First-principles data

[ωB97X] Al3P2As (P3m1), +0.75% biaxial strain in the (0001) plane: calculated band gap = 6.55 eV
[DFT-r2SCAN] Ba2Zn2SiSn (P-6m2): volume = 29.4 Å³ per atom
[DFT (LDA)] MgCd2ZnTe4 (Cm, no. 8): bulk modulus = 50 GPa
[optB88-vdW] SnPt3S8 (C2/m, no. 12): formation energy = -0.56 eV per atom
[DFT-r2SCAN] GeSi7C2 (R3m), at 6 GPa: change in volume = -4.985 %
[DFT-HSE06] ZrTaSi (I4/mmm, no. 139): volume = 18.1 Å³ per atom
[HISS+SOC] InAlP2 (I-42d), -1.5% biaxial strain in the (001) plane: lowest optical phonon at the zone centre (negative if imaginary) = 91.30 cm⁻¹
[AK13] RbK5P2 (P3m1, no. 156): mean electronic relative permittivity = 3.865, long-wavelength refractive index (mean over directions) = 1.966
[MACE-MPA-0 (machine-learned potential)] MgGaNO (Pca21, no. 29): formation energy = -1.56 eV per atom
[HSE06+D3(BJ)] AgGaP2Se2S4 (P1, no. 1): formation energy = -0.42 eV per atom
[DFT-r2SCAN] Al5Ga (C2, no. 5): mean distance from Ga to its 6 nearest neighbours = 2.607 Å, mean distance from Al to its 6 nearest neighbours = 2.673 Å
[GLLB-SC] PbSiS4 (I-4, no. 82): calculated band gap = 2.01 eV
[PET-MAD-S 1.6 (machine-learned potential)] Na4BaP2 (R-3m, no. 166): volume = 25.2 Å³ per atom
[PET-OMat-S (machine-learned potential)] In4N2PAs (Cm, no. 8): volume = 21.7 Å³ per atom
[mTASK] BaSnO3 (R-3c, no. 167): calculated band gap = 2.44 eV; vs expt.: BaSnO3 (perovskite, Pm-3m): band gap = 3.0 eV (approximate)
[DFT-HSE06] HfRhCo4 (F-43m): formation energy = -0.34 eV per atom
[PET-OMAD-S (machine-learned potential)] CdPbAs2 (P-4m2): volume = 29.4 Å³ per atom
[PET-OMAD-S (machine-learned potential)] fcc Pt: longitudinal speed of sound in a polycrystal = 3.828 km/s, transverse speed of sound in a polycrystal = 1.355 km/s, elastic Debye temperature = 185.9 K; vs expt.: longitudinal speed of sound = 3.96 km/s (298 K), transverse speed of sound = 1730 m/s (293 K), Debye temperature = 225 K (average value)
[DFT-HSE06] Ta2Al3In (Fmmm): density of states within about 0.2 eV of the Fermi level = 0.435 states/eV per atom, shear modulus (Hill average) = 45.56 GPa, Young's modulus (Hill average) = 118.9 GPa, Poisson's ratio (Hill average) = 0.305, longitudinal speed of sound in a polycrystal = 4.822 km/s, transverse speed of sound in a polycrystal = 2.554 km/s
[DFT (LDA)] MnSe2 (P63/mmc) (remark: not the ground state): spin polarisation near the Fermi level = -43.54 %, largest spin moment on one atom = 2.507 μB; vs expt.: MnSe2 (cubic, Pa-3): ordered moment = 5 μB (for Mn, 4.2 K)
[DFT-PBEsol] L12 Fe3Ga, -2% isotropic strain within the (001) plane: density of states within about 0.2 eV of the Fermi level = 0.571 states/eV per atom, mean Fermi velocity = 2.681 10⁵ m/s, spin polarisation near the Fermi level = -5.08 %, largest spin moment on one atom = 2.338 μB, energy relative to the unstrained cell = 4.472 meV/atom, mean in-plane stress, positive in tension = -3.501 GPa; vs expt.: unstrained Fe3Ga (Fm-3m): ordered moment = 2.5 μB (for Fe)
[DFT-PBEsol] Sr2WCO6 (P-1, no. 2) (remark: without LO-TO splitting): highest zone-center phonon = 777 cm⁻¹
[DFT-HSE06] Pt10CuNi (Imm2, no. 44): magnetic moment = 0.49 μB per atom
[DFT-PBEsol] ZrSi2O6 (Cm), on the lattice of ZrTi2O6 (remark: without LO-TO splitting): highest zone-center phonon = 739 cm⁻¹
[DFT-PBEsol] WGeSi (Fdd2, no. 43): bulk modulus = 209 GPa
[DFT-r2SCAN] CdSn3Se4 (P4/mmm, no. 123), shear strain of +4.5% between the [100] and [001] directions: lowest optical phonon at the zone centre (negative if imaginary) = -48.36 cm⁻¹
[DFT-r2SCAN] MgGeN2 (R3m), +0.5% uniaxial strain along [0001] (remark: without LO-TO splitting): highest zone-center phonon = 834 cm⁻¹
[DFT-r2SCAN] ScWN3 (Ama2, no. 40), same cell size and shape as YWN3 (remark: without LO-TO splitting): highest zone-center phonon = 960 cm⁻¹
[LAK] HfNbF6 (Fm-3m, no. 225) (remark: doubtful: a missing or small moment may come from starting with too little spin, or none): density of states within about 0.2 eV of the Fermi level = 1.393 states/eV per atom
[r2SCAN+rVV10] Al2Se5 (C2/m), -3% uniaxial strain along [010], other dimensions held: calculated band gap = 1.71 eV
[LDA (VWN)] Zr2Si3 (Fdd2, no. 43): calculated band gap = 0.00 eV
[rVV10] HfSnPtSe6 (R3, no. 146), +1.2% isotropic strain within the (0001) plane: energy relative to the unstrained cell = 2.180 meV/atom, mean in-plane stress, positive in tension = 1.129 GPa